DFT results

compound  symmetry  functional  computed electronic band gap [eV]  lab value
NaMn2SbSe  I4mm  HSE06  1.28  -
Pb3SnSe3I2  P3m1  HSE06  1.08  -
K2CN2  C2/m  HSE06  4.74  -
Cs2Zn10P3Br13  Cm  HSE06  3.24  -
SiAs  P6_3/mmc  DD-r2SCANH with spin-orbit coupling  0.96  SiAs (C2/m): band gap = 1.45 eV (powder, diffuse reflectance)
CaMg5Sb4  P-3m1  HSE06  0.83  -
SbPSe3  Cc  HSE06  1.19  -
Ba2BiPaO6  P2_1/c  HSE06  4.07  -
ordered TlI0.5Br0.5  Fm-3m  rev-vdW-DF2  1.71  -
Cs3HgBr5  I4/mcm  r2SCAN+rVV10  2.77  -
Li3Ga2  R-3m  r2SCAN+rVV10  0.00  -
CsNbSe3  Cmc2_1  r2SCAN+rVV10  0.00  -
RbPtAs  P2_13  r2SCAN  0.00  -
LaYSi4  P6/mmm  r2SCAN  0.00  -
BiCuOSe  P4/nmm  HSE06  1.15  band gap = 0.8 eV (ZrSiCuAs type, indirect)
RbSnBr3  R-3  HSE06  3.84  -
RbNa8Ga3P6  Pnma  r2SCAN  1.11  -
Ca2Ni(CN2)N  Pmmm  r2SCAN+rVV10  0.00  -
Rb2Zn(N3)4  Pca2_1  HSE06  5.27  -
YAl4B  P6/mmm  PBE  0.00  -
SrLa2GeSe2  I4mm  r2SCAN+rVV10  0.00  -
rhombohedral beta-CuSCN  -  r2SCAN  2.39  band gap = 3.6 eV (beta, hexagonal (rhombohedral), powder, UV-visible absorption)
Cs3RhClF5  Cm  HSE06  4.24  -
BiSbTeSe2  R3m  HSE06  0.99  BiSbTeSe2 (phase not stated): band gap = 0.3 eV (single crystal, approximate, bulk gap of topological insulator)
NbMoO5(OH)  P1  r2SCANh  3.31  -
ordered Ga0.5Al0.5N  P-4m2  HSE06  4.07  -
TaO2(ClO2)  Pc  r2SCAN+rVV10  2.70  -
PbI2  Fd-3m  DD-RSH-CAM with spin-orbit coupling  3.05  PbI2 (P-3m1): band gap = 2.3 eV
ScSeBr  Pmmn  r2SCAN+D4  1.83  -
Tl3InBrCl3  R3m  G0W0 with spin-orbit coupling  2.79  -
KCdAs3O6  P3  r2SCAN  2.69  -
BaSbO2Cl  Cmcm  DD-r2SCANH with spin-orbit coupling  5.03  -